Calculated properties

chalcopyrite CuGaTe2 in I-42d was studied in PET-MAD-S 1.6 (machine-learned potential), where its volume equals 27 Å³ per atom.

GaInN$_2$ in Pmn2$_1$ was studied in PET-OMat-S (machine-learned potential), where its volume equals 14 Å³ per atom.

Within PBE, Zn$_3$Mg$_4$O$_7$ in R3m (-0.5% biaxial strain in the (0001) plane) is found to have a volume of 10 Å³ per atom.

Al$_3$Ru$_2$Ni in P$\bar{3}$m1 was studied in PBE, where its volume equals 13 Å³ per atom.

When ScSb (Fm-3m) is measured, the volume is 25.14 Å³/atom (diffraction). Within AM05, ScSb in P6$_3$/mmc is found to have a volume of 31 Å³ per atom.

In experiments on BN (F-43m), the volume is 5.91 Å³/atom (diffraction). w-BN in P63mc was studied in r2SCAN, where its volume equals 6 Å³ per atom.

As measured, ZnGeN2 (Pna21) has a volume of 11.40 Å³/atom (diffraction). Within PET-OMAD-S (machine-learned potential), orthorhombic ZnGeN$_2$ is found to have a volume of 11 Å³ per atom.

InGa5Al2As8 in Cm was studied in PBEsol, where its volume equals 23 Å³ per atom.

As measured, NbO2 (I41/a) at ambient pressure has a volume of 11.72 Å³/atom (diffraction). Within PET-OMAD-S (machine-learned potential), rutile NbO$_2$ (at 4 GPa) is found to have a volume of 11 Å³ per atom.

Within PET-OMat-S (machine-learned potential), TlInClBr in P4mm (+2% uniaxial strain along [001]) is found to have a volume of 32 Å³ per atom.

Experiment gives GeBi2Te4 (R-3m) a volume of 29.61 Å³/atom (diffraction). Within SevenNet-0 (machine-learned potential), GeBi$_2$Te$_4$ in I$\bar{4}$m2 is found to have a volume of 34 Å³ per atom.

AlGa$_2$ScO$_6$ in R3 (-1.5% biaxial strain in the (0001) plane) was studied in MACE-MPA-0 (machine-learned potential), where its volume equals 10 Å³ per atom.